orthorhombic La2Ti2O7 (lanthanum dititanate) (Cmc2_1, No. 36); HSE06; mean atomic volume 12.6 Å³ per atom [measured: La2Ti2O7 (P21): volume 12.65 Å³/atom (diffraction)]
cubic Tl2Pt2O7 (Fd-3m, No. 227), (331) surface plane; r2SCAN (remark: may be polar); E_surf 1.62 J m-2
orthorhombic Sc3Hf2Si4 (Pnma, No. 62); r2SCAN; average surface energy γ_avg of the Wulff particle 1.64 J m-2; Wulff area fraction of the main facet family 20 %; Wulff shape flatness 1.021; equilibrium crystal shape (ECS) elongation 1.05; equilibrium morphology sphericity 0.96; formation energy at a particle size of 5 nm -0.577 eV per atom
tetragonal NaAlTe2 (I4/mcm, No. 140); r2SCAN; ρ 4.30 g/cm^3; energy relative to competing phases 12 meV atom⁻¹; energy of cohesion 3.13 eV per atom
cubic Fe7Ni (Im-3m, No. 229); r2SCAN; largest atom-resolved magnetic moment 2.88 μB; μ_0M_s 2.46 T; magnitude of the spin polarisation P at the Fermi energy 15 %; E(lowest non-FM order) − E(FM) 170 meV per magnetic atom
orthorhombic Y2MoO5 (Pnma, No. 62); HSE06; computed band-gap energy 2.60 eV
orthorhombic BiAlO3 (Pcca, No. 54); HSE06; computed Eg^dir 3.53 eV; computed band gap with SOC 3.24 eV
monoclinic K2Mo3Se18 (P2_1, No. 4); r2SCAN; magnetic moment per atom 0.00 μ_B/atom
monoclinic KAg2Te2 (P2_1/m, No. 11), (010) surface plane; r2SCAN+rVV10; E_surf 0.39 J m-2
orthorhombic V2O5 (divanadium pentoxide) (Pnma, No. 62); r2SCAN; ρ 3.35 g/cm^3; energy relative to competing phases 24 meV atom⁻¹; energy of cohesion 5.82 eV per atom [measured: V2O5 (Pmmn): density 3.34 g/cm³, cohesive energy 5.6292 eV per atom (0 K)]
CrTi7(CO3)16 (P-1); r2SCAN; mean atomic volume 11.4 Å³ per atom
orthorhombic Ba3PdAs2 (Pnma, No. 62); r2SCAN; ρ 5.77 g/cm^3; energy relative to competing phases 2 meV atom⁻¹; energy of cohesion 3.84 eV per atom
AlTi4N3 MAX phase, (10-10) surface plane; PET-MAD, on structures that it relaxed and DFT didn't (remark: on (10−10), with the saddle 0.54 eV below the gas); dissociative adsorption barrier of gas-phase N2 (MLIP, on MLIP-relaxed structures) 0.00 eV
orthorhombic Cu2CdSiSe4 (Pmn2_1, No. 31); r2SCAN; ρ 5.41 g/cm^3; energy relative to competing phases -3 meV atom⁻¹; energy of cohesion 3.43 eV per atom
orthorhombic Ba2Sc2O5 (Pbam, No. 55), neutral vacancy on the O sublattice, O-rich growth conditions; r2SCAN; formation energy 6.47 eV
triclinic NiAl7W12O48 (P1, No. 1); r2SCAN; ρ 5.10 g/cm^3; energy relative to competing phases 33 meV atom⁻¹; energy of cohesion 6.34 eV per atom
LaGaTe2 (P21/m), neutral Ga vacancy, Ga-rich; r2SCAN; formation energy 0.80 eV
calcio-olivine (calcium orthosilicate); HSE06; computed Eg^dir 6.06 eV; ρ 2.97 g/cm^3; energy relative to competing phases -35 meV atom⁻¹ [measured: density 2.97 g/cm³ (γ, 298 K)]
triclinic Hf3ZrO8 (P-1, No. 2), (11-2) surface plane; r2SCAN; EA (semi-local DFT) 2.71 eV; ionisation energy I at the semilocal level 7.19 eV
tetragonal BeZnSi2As4 (I-4, No. 82), substitutional Au impurity at the Zn site; r2SCAN, against HSE06's band edges; acceptor ionization energy 0.25 eV; min(ET − EV, EC − ET) for the deepest defect level 0.25 eV
hexagonal BaAl(BO3)F2 (barium aluminum borate difluoride) (P6_3/m, No. 176); HSE06; computed band-gap energy 8.30 eV [measured: BaAl(BO3)F2 (P-62c): optical gap 7.52 eV (UV absorption edge)]
rhombohedral RbBiS2 (R-3m, No. 166), (10-11) surface plane; r2SCAN+rVV10; E_surf 0.42 J m-2
cubic Pb2Lu2O7 (Fd-3m, No. 227); r2SCAN (remark: no self-trapped carrier was found); EST (electron) 0.00 eV
triclinic Cu20O8(AsO4)7(SO4) (P1, No. 1); r2SCAN+U (remark: the magnetic order is undecided); largest atom-resolved magnetic moment 0.70 μB; μ_0M_s 0.00 T; magnitude of the spin polarisation P at the Fermi energy 9 %; E(lowest non-FM order) − E(FM) -7 meV per magnetic atom
monoclinic SnGe2As3 (C2/m, No. 12); r2SCAN+rVV10; computed band-gap energy 0.25 eV
α-magnesium orthogermanate; a calculation of effective masses (r2SCAN on HSE06's structure, without spin-orbit coupling); average effective mass of holes 2.49 m0; hole effective mass in the lightest direction 1.63 m0; highest hole effective mass in any crystal direction 5.53 m0; m*_DOS,h 2.85 m0; energy separation to the next band at the valence band maximum 0.06 eV; closest approach in energy of the top valence band to the next lower band around the VBM 0.00 eV
hcp La (P63/mmc), no spin; r2SCAN; ρ 6.07 g/cm^3; energy of cohesion 3.90 eV per atom; N(EF) 1.759 per eV per atom [measured: La (hexagonal, P63/mmc): cohesive energy 4.47 eV per atom; La (α-La type, P63/mmc): density 6.15 g/cm³ (298 K)]
monoclinic Nd2CuSnO6 (P2_1/m, No. 11), neutral vacancy on the O sublattice, O-rich growth conditions; r2SCAN; formation energy 3.48 eV
orthorhombic Cu2FeO4 (Imma, No. 74); r2SCAN+U; magnetic moment per atom 0.00 μ_B/atom
Y2CuSb4 (P-4m2); r2SCAN+rVV10; elastic shear modulus 38 GPa; modulus of elasticity 99 GPa
orthorhombic TaNb2B4 (Immm, No. 71), (114) surface plane; PBEsol; E_surf 3.23 J m-2
orthorhombic ZrZnIn (Cmmm, No. 65); a learned potential, on slabs that it relaxed and DFT didn't; area-weighted surface energy of the Wulff shape (MLIP-relaxed slabs, no DFT relaxation) 1.64 J m-2; fractional contribution of the dominant facet family to the Wulff surface area, using MLFF-relaxed rather than DFT-relaxed slabs 44.3 %; Wulff shape flatness (MLIP-relaxed slabs, no DFT relaxation) 1.05; equilibrium crystal shape (ECS) elongation from MLFF-relaxed slabs without DFT relaxation 1.07; Wulff particle sphericity Ψ (surface slabs relaxed by a machine-learning force field, not DFT) 0.95